| Compound | Space group | Case | experiment | Functional | Remark | Semilocal electron affinity [eV] | Semilocal ionisation energy [eV] |
|---|---|---|---|---|---|---|---|
| BiZrO4 | P-1 | (01-1) surface | - | DFT (r2SCAN) | - | 4.69 | 6.16 |
| CaC<sub>2</sub>(110) surface | I4/mmm, tetragonal | - | - | r²SCAN+rVV10 | - | 3.62 | 5.17 |
| chalcopyrite MgSnAs2 | I-42d | (110) surface | - | r²SCAN+rVV10 | - | 4.45 | 5.35 |
| Ga2TeS2 | I41md | (110) surface | - | r²SCAN+rVV10 | - | 3.37 | 5.76 |
| BaSrMgTeO<sub>6</sub>(111) surface | F-43m, cubic | - | - | DFT (r2SCAN) | from the mean of two faces 0.5 eV apart; about 2.2 eV more on a face of like energy | 1.05 | 4.35 |
| Bi<sub>2</sub>O<sub>2</sub>Se(001) surface | I4/mmm, tetragonal | - | Bi2O2Se (I4/mmm): ionisation energy 5.1 eV (n-type, valence band level) | r²SCAN+rVV10 | about 1.2 eV less on a face of like energy | 4.79 | 5.66 |
| ordered Mg<sub>0.2</sub>Zn<sub>0.8</sub>O(10-10) surface | P3m1, trigonal | - | Mg0.2Zn0.8O (P63mc): electron affinity 3.7 eV (film, UPS and UV-vis Tauc gap) | r²SCAN+rVV10 | from the mean of two faces 0.6 eV apart | 4.49 | 5.91 |
| cubic CaTa<sub>2</sub>O<sub>6</sub>(100) surface | - | - | - | r²SCAN+rVV10 | the crystal distorts in a learned potential | 4.12 | 7.13 |
| Ge3Sb4O12 | I-43d | (110) surface | - | r²SCAN+rVV10 | - | 2.75 | 6.68 |
| Y<sub>2</sub>O<sub>2</sub>(O<sub>2</sub>) | C2/m, monoclinic | (11-1) facet | - | DFT (r2SCAN) | - | 1.49 | 5.85 |
| PbFCl-type ZrOS(001) surface | - | - | - | r²SCAN+rVV10 | - | 5.70 | 6.70 |
| AlAsO3 | R-3 | (0001) surface | - | r²SCAN+rVV10 | - | 1.82 | 6.05 |
| Cu<sub>2</sub>ZnSiSeS<sub>3</sub>(001) surface | Cm, monoclinic | - | - | r²SCAN+rVV10 | - | 3.29 | 4.75 |
| YGa<sub>3</sub>N<sub>4</sub>(010) surface | Cm, monoclinic | - | - | r²SCAN+rVV10 | - | 2.54 | 4.25 |
| delafossite CuGaO<sub>2</sub>(01-12) surface | R-3m, rhombohedral | - | - | DFT (r2SCAN) | - | 3.79 | 5.08 |
| zinc-blende BePo(110) surface | F-43m, cubic | - | - | r²SCAN+rVV10 | - | 2.97 | 4.85 |
| Mg<sub>3</sub>TeO<sub>6</sub>(11-20) surface | R-3, rhombohedral | - | - | r²SCAN+rVV10 | about 0.6 eV more on a face of like energy | 2.03 | 6.11 |
| Bi4Ta2O11 | P-1 | (001) surface | - | DFT (r2SCAN) | about 1.2 eV less on a face of like energy | 3.61 | 6.98 |
| TlErTe<sub>2</sub>(0001) surface | R-3m, rhombohedral | - | - | r²SCAN+rVV10 | 4f levels left out | 2.52 | 3.27 |
| double perovskite La<sub>2</sub>MgTiO<sub>6</sub>(010) surface | - | - | - | DFT (r2SCAN) | - | 2.73 | 6.47 |
| ordered Mg<sub>0.5</sub>Cd<sub>0.5</sub>SnP<sub>2</sub>(110) surface | I-4, tetragonal | - | - | r²SCAN+rVV10 | about 0.5 eV less on a face of like energy | 4.19 | 5.54 |
| stannite Cu2ZnGeS4 | I-42m | (001) surface | - | r²SCAN+rVV10 | - | 3.98 | 4.78 |
| AgIn<sub>3</sub>As<sub>2</sub>Se<sub>2</sub>(001) surface | P-4m2, tetragonal | - | - | r²SCAN+rVV10 | - | 5.09 | 5.23 |
| Al<sub>2</sub>Si<sub>2</sub>O<sub>7</sub>(100) surface | P2<sub>1</sub>/c, monoclinic | - | - | r²SCAN+rVV10 | - | 3.15 | 9.10 |
| NaErS<sub>2</sub>(100) surface | I4<sub>1</sub>/amd, tetragonal | - | - | r²SCAN+rVV10 | 4f levels left out | 2.86 | 5.30 |
| Ba<sub>3</sub>Sn<sub>2</sub>O<sub>7</sub>(001) surface | I4/mmm, tetragonal | - | - | r²SCAN+rVV10 | - | 1.43 | 4.11 |
| FeSi<sub>2</sub>(110) surface | Cmce, orthorhombic | - | FeSi2 (β, Cmce): ionisation energy 4.71 eV (n-type epitaxial film, photoelectron threshold) | r²SCAN+rVV10 | - | 4.10 | 5.07 |
| scheelite-type BaMoO<sub>4</sub>(001) surface | - | - | - | r²SCAN+rVV10 | - | 2.78 | 7.27 |
| BaMnF<sub>5</sub>(110) surface | P2<sub>1</sub>2<sub>1</sub>2<sub>1</sub>, orthorhombic | - | - | r²SCAN+rVV10 | about 1.3 eV less on a face of like energy | 4.84 | 6.21 |
| ZnGa2GeAs4 | I-42m | (110) surface | - | r²SCAN+rVV10 | - | 4.27 | 5.11 |
| AgIn<sub>3</sub>P<sub>2</sub>Se<sub>2</sub>(001) surface | P-4m2, tetragonal | - | - | r²SCAN+rVV10 | - | 4.78 | 5.21 |
| Al<sub>2</sub>Te<sub>5</sub>(20-1) surface | C2/m, monoclinic | - | - | r²SCAN+rVV10 | - | 3.85 | 4.96 |